First-principles data

Crystal  Space group  Case  Method  Theoretical bandgap energy [eV]  experiment
AgBaP3O9  P212121, #19  -  HSE06  5.11  -
weissbergite (thallium antimony sulfide)  -  -  HSE06+D3  1.70  band gap = 1.42 eV (thermal gap, conductivity vs temperature)
InBiRb2Br6  P-1, #2  -  HSE06  1.62  -
defect chalcopyrite zinc aluminum selenide  -  start: r²SCAN  GW (G0W0 from r2SCAN)  3.92  band gap = 3.52 eV (13 K, optical energy gap)